First-principles data

AlBP2 [P3m1], +3% uniaxial strain along [1-100] by DFT (PBEsol) -> shear modulus (Hill average) 69.11 GPa, Young's modulus (Hill average) 168.7 GPa, energy relative to the unstrained cell 7.732 meV/atom, uniaxial stress, positive in tension 5.162 GPa, Poisson's ratio (Hill average) 0.220
LaNaO2 [R-3m, rhombohedral] by LAK -> calculated smallest direct gap 4.958 eV
ordered Mg0.5Zn0.5O [P3m1, trigonal], +2% equibiaxial strain in (0001), other strain components zero by PET-OMat-S (machine-learned potential) -> energy relative to the unstrained cell 8.420 meV/atom, mean in-plane stress, positive in tension 5.282 GPa
ordered Ge0.25Si0.75 [P3m1, trigonal] by DFT (PBE) -> calculated smallest direct gap 0.766 eV
YRu3B2 [P6/mmm] by LDA (VWN) -> calculated band gap 0.00 eV [measured: band gap 0 eV (a metal, no gap)]
CuInTe2 [I-42d, tetragonal], at 1.5 GPa by PBEsol0 -> calculated smallest direct gap 1.232 eV [measured: CuInTe2 (chalcopyrite, I-42d) at ambient pressure: band gap 1.01 eV]
Na2Se [Fm-3m, cubic], with the lattice vectors of Na2S by DFT (PBE) -> calculated smallest direct gap 2.390 eV
Al2Os [I4/mmm, tetragonal], +1% equibiaxial strain in (110), other strain components zero by DFT (PBEsol) -> calculated band gap 0.25 eV
Ge2Ni2Sr [I4/mmm, tetragonal] by DFT (LDA) -> density of states within about 0.2 eV of the Fermi level 0.630 states/eV per atom
TaW7 [Im-3m, cubic] by DFT (PBEsol) -> density of states within about 0.4 eV of the Fermi level 0.418 states/eV per atom, shear modulus (Hill average) 154.2 GPa, Young's modulus (Hill average) 397.5 GPa, elastic constant C11 540.2 GPa, elastic constant C12 201.1 GPa, elastic constant C44 144.7 GPa
LiBC [P63/mmc], +0.5% uniaxial strain along [1-100] by CHGNet 0.3.0 (machine-learned potential) -> volume 7.8 Å³ per atom
CHfRuW [P-6m2, hexagonal] by PET-OMAD-S (machine-learned potential) -> energy of formation -0.28 eV per atom
In2PAs [R-3m] by GFN1-xTB (tight binding) (remark: without LO-TO splitting) -> top optical phonon 284 cm⁻¹
Al2B6Ti [R-3m, rhombohedral] by DFT (PBEsol) -> longitudinal speed of sound in a polycrystal 10.60 km/s, transverse speed of sound in a polycrystal 6.349 km/s, elastic Debye temperature 1028 K
ordered Si0.5Ge0.5 [P3m1, trigonal] by DFT (PBE) -> volume 22.1 Å³ per atom
GeTaW [I4mm, tetragonal] by SevenNet-l3i5 (machine-learned potential) -> bulk modulus 237 GPa
HfTiCN [P3m1] by DFT (PBEsol) -> resistivity times mean free path, ρλ (mean over directions) 12.19 10⁻¹⁶ Ω m², resistivity times mean free path, ρλ (in the basal plane) 18.71 10⁻¹⁶ Ω m², resistivity times mean free path, ρλ (along c) 7.177 10⁻¹⁶ Ω m², Poisson's ratio (Hill average) 0.251, longitudinal speed of sound in a polycrystal 6.904 km/s, transverse speed of sound in a polycrystal 3.979 km/s [measured: HfTiCN (alloy, Fm-3m): Poisson's ratio 0.21 (sound velocity)]
ordered Sn0.25Si0.75O2 [Immm, orthorhombic] by PET-OMAD-S (machine-learned potential) -> elastic Debye temperature 858.0 K
antifluorite Li2Se [Fm-3m] by LAK -> hole mass (harmonic mean over directions) 0.666 m_e
B1 MgO, -3.6% equibiaxial strain in (111), other strain components zero by SevenNet-0+D3(BJ) (machine-learned potential) -> energy relative to the unstrained cell 33.52 meV/atom, mean in-plane stress, positive in tension -18.37 GPa
α-N2SZr2, +3% equibiaxial strain in (0001), other strain components zero by DFT (PBEsol) -> mean distance to the nearest neighbour 2.283 Å, shortest distance from S to its first shell of neighbours 2.860 Å, longest distance from S to its first shell of neighbours 3.158 Å
NiSi2 [Fm-3m, cubic] by DFT (PBEsol) -> lattice constant a 5.389 Å, density 4.875 g/cm³, mean distance to the nearest neighbour 2.333 Å, shortest distance from Ni to its first shell of neighbours 2.333 Å, longest distance from Ni to its first shell of neighbours 2.333 Å [measured: a = 5.395 Å (fluorite), density 4.89 g/cm³ (cubic)]
BNbV [P3m1, trigonal] by PET-OMAD-S (machine-learned potential) -> lowest optical phonon at the zone centre (negative if imaginary) 227.2 cm⁻¹
AgCu2Ge [Fm-3m, cubic] by DFT (PBEsol) -> volume 14.0 Å³ per atom
zinc-blende AlAs [F-43m], +0.75% uniaxial strain along [111] by DFT (PBEsol) -> bulk modulus 71 GPa [measured: unstrained AlAs (zincblende, F-43m): bulk modulus 77 GPa]
B2 YMg [Pm-3m] by PET-OMAD-S (machine-learned potential) -> shear modulus (Hill average) 21.43 GPa, Young's modulus (Hill average) 54.70 GPa, elastic constant C11 51.54 GPa, elastic constant C12 35.35 GPa, elastic constant C44 40.14 GPa, Poisson's ratio (Hill average) 0.276 [measured: shear modulus 26.8 GPa (Voigt average from measured stiffnesses), C11 53.3 GPa, C12 36.4 GPa, C44 39 GPa]
HgZn2S3 [I-4m2] by DFT (PBEsol) -> energy of formation -0.58 eV per atom
Ag [Fm-3m] by DFT (PBEsol) -> resistivity at 300 K 1.6 μΩ cm [measured: resistivity 1.59 μΩ cm (bulk)]
TiNiSi [F-43m] by DFT (LDA) -> hole mass (harmonic mean over directions) 1.172 m_e, shear modulus (Hill average) 105.2 GPa, Young's modulus (Hill average) 264.6 GPa, elastic constant C11 307.2 GPa, elastic constant C12 119.9 GPa
RuIrCuAg [P4mm] by DFT (r2SCAN) -> resistivity times mean free path, ρλ (in the basal plane) 8.349 10⁻¹⁶ Ω m², resistivity times mean free path, ρλ (along c) 19.04 10⁻¹⁶ Ω m², Poisson's ratio (Hill average) 0.289, longitudinal speed of sound in a polycrystal 4.928 km/s, transverse speed of sound in a polycrystal 2.685 km/s, elastic Debye temperature 368.5 K
AlCu [R-3m, rhombohedral] by DFT (LDA) -> volume 12.8 Å³ per atom [measured: AlCu (C2/m): volume 14.03 Å³/atom (diffraction)]
AuPd2In [P-3m1] by DFT (r2SCAN) -> resistivity at 300 K 9.9 μΩ cm